Computed values

Crystal & Space group & System & Method & Remark & Result & expt. \\
\hline
Cd5HgS4Te2 & P1 & Se substituting for S (site 3 of 4), 1 in 16 & PBEsol & - & computed energy gap between occupied and unoccupied states 0.000 eV & - \\
MnAlSi & P4/nmm & - & HSE06 & - & magnetic moment 0.8 μB/atom & - \\
tetragonal WPd$_{12}$Sn$_{3}$ & P4/mmm & neutral vacancy on the palladium sublattice (site 5 of 5), 32-atom cell, from the pure elements & r²SCAN+SOC & doubtful: it includes the strain energy of another functional's geometry & formation energy 1.1 eV & - \\
tetragonal HfCu$_{2}$Si$_{2}$ & I4/mmm & - & PET-MAD-S 1.6 (machine-learned potential) & - & cell volume per atom 14 Å^3/atom & - \\
orthorhombic URuB$_{4}$(010) & Cmmm & 14.0 Å film & HISS & - & work function Φ 3.8 eV & - \\
tetragonal ordered GaAs$_{0.8}$Sb$_{0.2}$ & I$\bar{4}$m2 & - & LDA & doubtful: it includes the strain energy of another functional's geometry & formation enthalpy -0.3 eV per atom & - \\
orthorhombic RuIr(001) & Pmma & 4.7 Å film & PBEsol & - & work function Φ 5.4 eV & - \\
tetragonal Mn$_{2}$CoAl & P4mm & - & PBEsol & doubtful & aggregate compressional wave velocity V$_{P}$ 7.038 km s⁻¹; polycrystalline shear wave velocity 4.149 km s⁻¹; Debye temperature from elastic constants 610.8 K & - \\
tetragonal Ir$_{5}$ZnAl$_{4}$ & P4/mmm & silicon substitutional on aluminum (8-fold site), 1 in 16 & r²SCAN & - & substitution energy E$_{sub}$ 1.4 eV & - \\
rhombohedral Cd$_{2}$Zn$_{5}$S$_{5}$Se$_{2}$ & R3m & - & PBEsol+D3(BJ) & doubtful: it includes the strain energy of another functional's geometry & formation enthalpy -0.7 eV per atom & - \\
Mg2RuFeO6 & R3 & neutral Li interstitial, 40-atom cell, from the pure elements & PBEsol & doubtful & formation energy -1.6 eV & - \\
cubic Pt$_{7}$Cu & Fm$\bar{3}$m & iridium substitutional on platinum (next to 12 Pt), 1 in 28 & PBEsol & - & lattice parameter along the a axis 7.756 angstrom; ⟨d⟩ from the doped site to its 12 NNs 2.724 angstrom; ΔV/V (per-atom volumes) -0.246 % & - \\
orthorhombic SrMgAg & Fmmm & - & vdW-DF3-opt2 & - & D(E) averaged from about 0.4 eV below to about 0.4 eV above E$_{F}$ 0.607 states/eV per atom & - \\
hexagonal ZrS$_{2}$ & P6$_{3}$mc & arsenic substitutional on sulfur (site 1 of 2), 1 in 16 & PBE0 & doubtful: the k-mesh, or the interpolation on it, may be too coarse & computed widest gap in the density of states around E$_{F}$ 1.181 eV; net magnetic moment of the simulation cell (spin only) 0.000 μB; maximum local spin moment 0.000 μB & undoped ZrS2 (1T, P-3m1): band gap 1.7 eV \\
Au2Ag3 & Immm & - & r²SCAN & - & computed bandgap energy 0.0 eV & - \\
rhombohedral Sc$_{3}$InS$_{6}$ & R3 & - & rev-vdW-DF2 & doubtful: it includes the strain energy of another functional's geometry & formation enthalpy -1.7 eV per atom & - \\
trigonal MgY$_{2}$S$_{3}$ & P$\bar{3}$m1 & neutral yttrium self-interstitial, 24-atom cell & TM & - & D(E) averaged from about 0.4 eV below to about 0.4 eV above E$_{F}$ 0.385 states/eV per atom & - \\
cubic ZrRuSb(110) & F$\bar{4}$3m & 15.5 Å film & HSE06 & doubtful: it includes the strain energy of another functional's geometry & surface energy σ 1.4 J/m^2 & - \\
rhombohedral Au$_{2}$GeSb & R$\bar{3}$m & - & HSE06 & - & D(E) averaged from about 0.4 eV below to about 0.4 eV above E$_{F}$ 0.389 states/eV per atom & - \\
tetragonal Zr$_{4}$NiCu & P4/mcc & - & PBEsol & without LO-TO splitting & top zone-centre optical mode 235 1/cm & - \\
tetragonal TaW$_{2}$Mo$_{3}$ & P4/mmm & - & LDA & - & D(E) averaged from about 0.4 eV below to about 0.4 eV above E$_{F}$ 0.507 states/eV per atom & - \\
Sc4As2SeS & P2/m & neutral N interstitial, 32-atom cell, from the pure elements & HSE06 & doubtful: it includes the strain energy of another functional's geometry & formation energy 0.7 eV & - \\
monoclinic CaAgO$_{2}$ & C2/m & - & SevenNet-l3i5 (machine-learned potential) & - & formation enthalpy -1.6 eV per atom & - \\
tetragonal ordered TiNiCuIn$_{0.5}$Al$_{0.5}$ & P$\bar{4}$m2 & neutral copper-on-titanium antisite (14-fold site), 32-atom cell, from the pure elements & r²SCAN & - & formation energy 1.4 eV & - \\